{"formula": "I4mm BaSrTi2O6(110) [perovskite (100)] on Pbam Bi2Al4O9(001), fit 2", "xc": "r²SCAN+rVV10", "work of separation [J/m²]": 0.925, "shortest distance across [Å]": 2.00, "interface dipole [eV]": 1.27}
{"formula": "L10 CuAu", "sg": "P4/mmm", "xc": "r²SCAN", "bulk modulus [GPa]": 158, "measured": "CuAu (alloy, Fm-3m): bulk modulus 163 GPa ((C11+2C12)/3 from measured elastic constants)"}
{"formula": "orthorhombic CuTe(001) deposited on tetragonal Ga2AsP(100) [zincblende (110)], fit 2", "xc": "r²SCAN+rVV10 with HSE06 band edges", "remark": "this method failed a lab check: a barrier's change between two metals on one substrate", "electron barrier [eV]": 1.56, "hole barrier [eV]": 0.204}
{"formula": "P4/mmm FePt(101) on P63/m AcBr3(10-10)", "xc": "r²SCAN+rVV10", "remark": "this method failed a lab check: work of separation", "work of separation [J/m²]": 0.624}
{"formula": "tetragonal Sr4As2O(001) on orthorhombic GeSe(001)", "xc": "r²SCAN+rVV10", "work of separation [J/m²]": 0.863, "shortest distance across [Å]": 2.36, "interface dipole [eV]": -0.740}
{"formula": "ε-GaSe(0001)/hexagonal BeO(11-20) heterointerface", "xc": "r²SCAN+rVV10 with HSE06 band edges", "valence offset (film less substrate) [eV]": 3.08, "conduction offset (film less substrate) [eV]": -4.73}
{"formula": "YTaO4(010) (M′-fergusonite type) with a Mo(110) overlayer", "xc": "r²SCAN+rVV10", "spacing [Å]": 1.93}
{"formula": "R-3m BaSiF6(11-20) on I-42d CuAlS2(101)", "xc": "r²SCAN+rVV10", "work of separation [J/m²]": 0.393, "shortest distance across [Å]": 1.80, "interface dipole [eV]": -1.31}
{"formula": "1L-ZrNCl on a RuAl(110) electrode", "xc": "r²SCAN+rVV10 with HSE06 band edges", "remark": "this method failed a lab check: a barrier's change between two contacts, against spectra", "electron barrier [eV]": 0.167, "hole barrier [eV]": 2.71}
{"formula": "tetragonal NaMgAs(001)/cubic Ge(110) heterointerface, fit 2", "xc": "r²SCAN+rVV10 with HSE06 band edges", "valence offset (film less substrate) [eV]": -0.672, "conduction offset (film less substrate) [eV]": 0.413}
{"formula": "tetragonal TaAs(101) on orthorhombic SiSe2(010), fit 2", "xc": "r²SCAN+rVV10", "remark": "this method failed a lab check: work of separation", "work of separation [J/m²]": 0.464}
{"formula": "orthorhombic Ni2Ge(101) deposited on tetragonal AgInSe2(110)", "xc": "r²SCAN+rVV10 with HSE06 band edges", "remark": "this method failed a lab check: a barrier's change between two metals on one substrate", "electron barrier [eV]": -0.239, "hole barrier [eV]": 1.12}
{"formula": "monoclinic Ir4Si5(001) on monoclinic NbSb2(001)", "xc": "r²SCAN+rVV10", "work of separation [J/m²]": 2.86, "shortest distance across [Å]": 2.42, "contact potential [eV]": 0.585}
{"formula": "L-Mg2NF(101) on hexagonal CaP(10-10)", "xc": "r²SCAN+rVV10", "work of separation [J/m²]": 1.28, "shortest distance across [Å]": 2.22, "interface dipole [eV]": -0.343}
{"formula": "P3121 BaZnO2(10-10) on P-3m1 HfSe2(0001)", "xc": "r²SCAN+rVV10 with HSE06 band edges", "valence offset (film less substrate) [eV]": -0.251, "conduction offset (film less substrate) [eV]": 2.73}
{"formula": "MnNi2", "sg": "Immm", "xc": "r²SCAN", "smallest cell that fits Si(111) within 2% [Å²]": 116, "strain at the best simple match to Si(111) [%]": 12.8}
{"formula": "cubic TbNiSb(110) on monoclinic HfSe3(001), fit 2", "xc": "r²SCAN+rVV10", "work of separation [J/m²]": 1.07, "shortest distance across [Å]": 2.43, "interface dipole [eV]": -1.11}
{"formula": "hexagonal TaS2(0001) on delafossite CuCrO2(11-20)", "xc": "r²SCAN+rVV10", "shortest distance across [Å]": 2.48, "interface dipole [eV]": 1.69}
{"formula": "MgGa2SnN4", "sg": "Pmn21", "xc": "r²SCAN+rVV10", "computed band gap [eV]": 1.80}
{"formula": "HfO2(110) (polar orthorhombic hafnia structure) with a Ru(0001) overlayer", "xc": "r²SCAN+rVV10 with HSE06 band edges", "electron barrier [eV]": 2.91}
{"formula": "orthorhombic Sr2Sn(100)/orthorhombic Rh2O3(100) heterointerface", "xc": "r²SCAN+rVV10 with HSE06 band edges", "valence offset (film less substrate) [eV]": 1.29, "conduction offset (film less substrate) [eV]": -0.741}
{"formula": "perovskite NdScO3(100) on tetragonal AlGaAs2(112) [zincblende (110)]", "xc": "r²SCAN+rVV10", "work of separation [J/m²]": 1.72, "shortest distance across [Å]": 1.78, "interface dipole [eV]": -1.33}
{"formula": "tetragonal Cs2HgO2(001)/tetragonal CuGaS2(110) heterointerface, fit 2", "xc": "r²SCAN+rVV10 with HSE06 band edges", "valence offset (film less substrate) [eV]": 1.45, "conduction offset (film less substrate) [eV]": 2.67}
{"formula": "anti-Ruddlesden-Popper Ca4P2O(001)/tetragonal Rb2CaH4(001) heterointerface", "xc": "r²SCAN+rVV10 with HSE06 band edges", "valence offset (film less substrate) [eV]": 2.15, "conduction offset (film less substrate) [eV]": -0.238}
{"formula": "cubic ZnAl2O4(111)/rhombohedral La4Ti3O12(0001) heterointerface", "xc": "r²SCAN+rVV10 with HSE06 band edges", "valence offset (film less substrate) [eV]": 0.265, "conduction offset (film less substrate) [eV]": 1.81}
{"formula": "fcc Pd(111) on 413 MAX phase AlTi4N3(0001)", "xc": "r²SCAN+rVV10", "work of separation [J/m²]": 5.63, "shortest distance across [Å]": 2.40, "contact potential [eV]": 0.529}
{"formula": "Fm-3m K2SnCl6(110) on Pm-3m BaSnO3(110)", "xc": "r²SCAN+rVV10", "work of separation [J/m²]": 0.812, "shortest distance across [Å]": 1.98, "interface dipole [eV]": -0.367}
{"formula": "cubic SrZrO3(100)/cubic TiNiSn(100) heterointerface, fit 2", "xc": "r²SCAN+rVV10 with HSE06 band edges", "valence offset (film less substrate) [eV]": -2.71, "conduction offset (film less substrate) [eV]": 1.54}
{"formula": "D022 NbGa3(112) on perovskite LaRhO3(110)", "xc": "r²SCAN+rVV10", "remark": "this method failed a lab check: work of separation", "work of separation [J/m²]": 2.59}
{"formula": "Im-3m Ta(110) on Pnma SrV2O6(100)", "xc": "r²SCAN+rVV10", "shortest distance across [Å]": 1.95, "interface dipole [eV]": -1.35}
{"formula": "bcc K(100) deposited on rhombohedral KYS2(10-14)", "xc": "r²SCAN+rVV10 with HSE06 band edges", "remark": "this method failed a lab check: a barrier's change between two metals on one substrate", "electron barrier [eV]": 0.188, "hole barrier [eV]": 3.06}
{"formula": "Pnnm InS(010) on Fd-3m Si(111), fit 2", "xc": "r²SCAN+rVV10 with HSE06 band edges", "valence offset (film less substrate) [eV]": -0.445, "conduction offset (film less substrate) [eV]": 0.327}